{"compound": "Rh2Pt2Ni3Al7", "space_group": "P4/mmm", "method": "PBEsol", "remark": "without LO-TO splitting", "highest phonon wavenumber at q = 0 (without LO–TO splitting) [cm-1]": 386}
{"compound": "hexagonal As2 Au1 Ba2 Cu1", "space_group": "No. 187", "system": "at 4 GPa", "method": "PBEsol", "average DOS within approximately ±0.2 eV of the Fermi level [states/eV per atom]": 0.128}
{"compound": "monoclinic Lu1 S2", "space_group": "No. 12", "method": "r²SCAN+D3(BJ)", "calculated bandgap [eV]": 2.16}
{"compound": "FeCo7", "space_group": "P-6m2", "method": "PBEsol", "compression modulus [GPa]": 235}
{"compound": "Si2CO6", "space_group": "C222", "method": "PBEsol", "volume per atom [Å³/atom]": 11.6}
{"compound": "tetragonal Ba1 Ir1 Pb1", "space_group": "No. 129", "system": "at 8 GPa", "method": "OFR2", "average DOS within approximately ±0.2 eV of the Fermi level [states/eV per atom]": 0.697}
{"compound": "MgZnSc4Se8", "space_group": "F-43m", "system": "+0.5% biaxial strain in the (001) plane", "method": "r2SCAN", "volume per atom [Å³/atom]": 24.5}
{"compound": "tetragonal Cr1 Ni1 Pt2", "space_group": "No. 119", "method": "r2SCAN", "average DOS within approximately ±0.4 eV of the Fermi level [states/eV per atom]": 1.047, "spin polarization near the Fermi level [%]": -17.85, "highest spin moment of any atom [Bohr magnetons]": 3.156}
{"compound": "hexagonal Fe1 Sn1", "space_group": "No. 191", "method": "LDA", "volume per atom [Å³/atom]": 16.4, "lab value": "volume = 18.15 Å³/atom (diffraction)"}
{"compound": "monoclinic Co1 Fe2 Se4", "space_group": "No. 12", "method": "vdW-DF2", "remark": "doubtful", "volume per atom [Å³/atom]": 18.7}
{"compound": "triclinic C17H10FN3O2", "space_group": "No. 2", "system": "at 4.5 GPa", "method": "PET-OMat-S+D3(BJ) (machine-learned potential)", "volume per atom [Å³/atom]": 8.2, "lab value": "C17H10FN3O2 (P-1) at ambient pressure: volume = 10.26 Å³/atom (293 K, diffraction)"}
{"compound": "UPtSn", "space_group": "P-62m", "system": "+1% uniaxial strain along [1-100]", "method": "LDA", "average DOS within approximately ±0.2 eV of the Fermi level [states/eV per atom]": 2.619, "spin polarization near the Fermi level [%]": 71.67, "highest spin moment of any atom [Bohr magnetons]": 2.179}
{"compound": "V7Ru", "space_group": "Im-3m", "method": "rMS-RPBEl", "enthalpy of formation [eV per atom]": -0.19}
{"compound": "triclinic S1 Se2 Te2 Zn5", "space_group": "No. 1", "system": "P1 order with 50% unlike pairs", "method": "HSE06", "volume per atom [Å³/atom]": 24.6}
{"compound": "orthorhombic Cr1 P1 Ru1", "space_group": "No. 62", "system": "at 7.5 GPa", "method": "HSE06", "calculated lowest direct bandgap [eV]": 0.586, "highest spin moment of any atom [Bohr magnetons]": 3.370, "median optical transition energy [eV]": 2.502}
{"compound": "high quartz (SiO2)", "method": "HSE06", "calculated bandgap [eV]": 7.42, "lab value": "SiO2 (phase not stated): band gap = 9.0 eV (300 K)"}
{"compound": "Hf4Pd5In", "space_group": "P4/mmm", "method": "r2SCAN", "volume per atom [Å³/atom]": 18.1}
{"compound": "tetragonal Fe1 Pd9 Ti2", "space_group": "No. 123", "system": "+4.5% shear strain between [001] and [100]", "method": "HSE06", "net magnetization [μB per atom]": 0.34}
{"compound": "MoWB4", "space_group": "R-3m", "system": "R-3m order with 0% unlike pairs", "method": "PET-OMat-S (machine-learned potential)", "enthalpy of formation [eV per atom]": -0.39}
{"compound": "β-WB", "space_group": "No. 63", "system": "-1.2% biaxial strain in the (001) plane", "method": "N12", "average DOS within approximately ±0.2 eV of the Fermi level [states/eV per atom]": 0.392, "mean Fermi speed [10⁵ m/s]": 6.573, "energy relative to the unstrained structure [meV/atom]": 5.619, "average of the two in-plane principal stresses (tension taken as positive) [GPa]": -7.121}
{"compound": "rhombohedral Cr2 K1 O8 Rb1 Sr1", "space_group": "No. 160", "system": "+1.5% biaxial strain in the (0001) plane", "method": "r2SCAN", "energy relative to the unstrained structure [meV/atom]": 1.675, "average of the two in-plane principal stresses (tension taken as positive) [GPa]": 1.133}
{"compound": "orthorhombic As1 K1 O6 Ti2", "space_group": "No. 38", "system": "at 6 GPa", "method": "r2SCAN", "directional harmonic mean hole mass ⟨1/mh*⟩⁻¹ [m_e]": 1.636}
{"compound": "tetragonal Ge2 W1", "space_group": "No. 139", "system": "+1.2% biaxial strain in the (110) plane", "method": "PBEsol+D3(BJ)+SOC", "calculated bandgap [eV]": 0.00}
{"compound": "ScPdLiAl", "space_group": "I-4m2", "method": "HSE06", "volume per atom [Å³/atom]": 16.0}